First-principles data

According to PET-OMat-S+D3(BJ) (machine-learned potential), Mg₂Zn₃CdS₂Se₄ (P1, no. 1) has a V/N of 23 Å³ per atom.
When HgSe (F-43m) is measured, the volume is 28.07 Å³/atom (diffraction). At the DFT-HSE06 level, rocksalt HgSe (Fm3̄m, no. 225) shows a V/N of 23 Å³ per atom.
At the DFT-HSE06 level, chalcopyrite ZnSiAs₂ (at 1.5 GPa) shows a V/N of 21 Å³ per atom.
According to DFT-r2SCAN, In₄SnO₈ (C2/m, no. 12) has a V/N of 14 Å³ per atom.
According to DFT-r2SCAN, LaAuIn5 (P4/mmm) has a V/N of 26 Å³ per atom.
According to HSE12s, Y4NS3 (I4/mmm) has a V/N of 19 Å³ per atom.
At the DFT-r2SCAN level, NbRhCo4 (F-43m) shows a V/N of 12 Å³ per atom.
At the DFT-r2SCAN level, CaGa2 (P63/mmc) shows a V/N of 21 Å³ per atom.
According to DFT-PBEsol, Cs2HgGeS4 (C2) has a V/N of 30 Å³ per atom.
According to DFT (LDA), MoGeO₂ (C2/m, no. 12) has a V/N of 11 Å³ per atom.
According to MS-B86bl, Ru₃Pt (Pm3̄m, no. 221) has a V/N of 14 Å³ per atom.
At the mBEEF level, TiHfWC₃ (Imm2, no. 44) shows a V/N of 11 Å³ per atom.